Simulation summary

Q: What does PET-OMAD-S (machine-learned potential) give for ZnGa3Y4 (space group Imm2)?
A: The formation energy is -0.3 eV/atom.

Task: estimate the r2SCAN result for Pt2NiGe (space group Fmmm, no. 69) (remark: doubtful: the average over energy may be far from the value at the Fermi level itself, and can even change the other way).
Answer: density of states within about 0.2 eV of the Fermi level 0.377 states/eV per atom

Q: What does r2SCAN give for ScCo4Zn (space group F-43m, no. 216) (under uniaxial strain of +4.5% in the [111] direction, other dimensions fixed)?
A: The magnetic moment is 1.0 μB/atom.

Task: estimate the r2SCAN result for LaCuBN (space group P4/nmm, no. 129).
Answer: density of states within about 0.2 eV of the Fermi level 0.413 states/eV per atom, shear modulus (Hill average) 67.35 GPa, Young's modulus (Hill average) 173.6 GPa, elastic constant C11 198.2 GPa, elastic constant C12 121.3 GPa and elastic constant C13 92.39 GPa

Task: estimate the PBEsol result for Y2Mn2CoRuGe4 (space group C222, no. 21).
Answer: volume 16 Å³/atom

Q: What does PBEsol give for α-PbO2-type SnO2 (space group Pbcn, no. 60) (+0.8% (001) biaxial strain) (remark: without LO-TO splitting)?
A: The highest zone-center phonon is 702 cm-1.
Experiment gives unstrained SnO2 (rutile, P42/mnm) a highest zone-centre phonon of 779.2 cm⁻¹ (powder, Raman).

Task: estimate the r2SCAN result for Y2Ru3Pt (space group R-3m, no. 166).
Answer: bulk modulus 179 GPa

Task: estimate the PET-OMAD-S (machine-learned potential) result for RbRhS2 (space group P-3m1, no. 164).
Answer: formation energy -0.8 eV/atom

Q: What does PBEsol give for HfW2TiO8 (space group Cmmm, no. 65)?
A: The bulk modulus is 263 GPa.

Q: What does r2SCAN give for GaTaSe4 (space group P2/c, no. 13) (keeping the InTaSe4 lattice)?
A: The calculated smallest direct gap is 0.784 eV.

Task: estimate the HSE06 result for Sr2Y (space group I4/mmm).
Answer: mean Fermi velocity 2.265 10⁵ m/s

Q: What does r²SCAN-L give for CrB-type NiB?
A: The density of states within about 0.2 eV of the Fermi level is 0.292 states/eV per atom and the mean Fermi velocity is 4.643 10⁵ m/s.

Task: estimate the PBEsol result for InAl4P5 (space group Imm2, no. 44).
Answer: volume 21 Å³/atom

Q: What does HSE06+D3(BJ) give for rhombohedral As (ε_[11-20] = -1%, uniaxial)?
A: The calculated band gap is 0.0 eV.
Experiment gives unstrained As (amorphous) a band gap of 1.18 eV (300 K).

Q: What does HSE06 give for AgGaSO5 (space group C2/c)?
A: The calculated smallest direct gap is 4.034 eV.

Q: What does r2SCAN give for Cu2SiS3 (space group Cmc21, no. 36) (+2.25% (010) biaxial strain)?
A: The lattice constant a is 11.15 Å, the lattice constant b is 6.243 Å, the lattice constant c is 6.178 Å, the density is 3.880 g/cm³, the mean distance to the nearest neighbour is 2.186 Å and the shortest distance from Cu to its first shell of neighbours is 2.292 Å.
In the lab, Cu2SiS3 (high-temperature form, Cmc21) shows a = 3.684, c = 6.004 Å (298 K, on the paper's own axes). In the lab, unstrained Cu2SiS3 (high-temperature form, Cmc21) shows a density of 3.81 g/cm³.

Task: estimate the HSE06 result for alpha-quartz SiO2 (+2% (0001) biaxial strain).
Answer: calculated band gap 7.7 eV
As measured, unstrained SiO2 (P3121) has a band gap of 8.6 eV (XPS valence edge plus core-level electron energy loss onset).

Q: What does HSE06 give for GaGeBi (space group R-3m, no. 166)?
A: The calculated band gap is 0.0 eV.

Task: estimate the WC result for LaNiO2 (space group P4/mmm, no. 123) (-1% (100) biaxial strain).
Answer: density of states within about 0.2 eV of the Fermi level 0.320 states/eV per atom, mean Fermi velocity 4.886 10⁵ m/s and largest spin moment on one atom 0.000 μB

Task: estimate the PBEsol result for W2GeP (space group P4mm).
Answer: bulk modulus 233 GPa

Q: What does PBEsol give for Zn3Hg3SeTe5 (space group Pmm2)?
A: The volume is 30 Å³/atom.

Q: What does r2SCAN give for Lu2Ti2O7 (space group C2/m, no. 12) (ε_[001] = +3%, uniaxial)?
A: The energy relative to the unstrained cell is 5.137 meV/atom and the uniaxial stress, positive in tension is 3.942 GPa.

Q: What does r2SCAN give for Nb3As (space group Pm-3n, no. 223)?
A: The formation energy is -0.4 eV/atom.

Q: What does PBEsol give for Al8PAs6Sb (space group R3m, no. 160)?
A: The transverse speed of sound in a polycrystal is 3.242 km/s and the elastic Debye temperature is 376.3 K.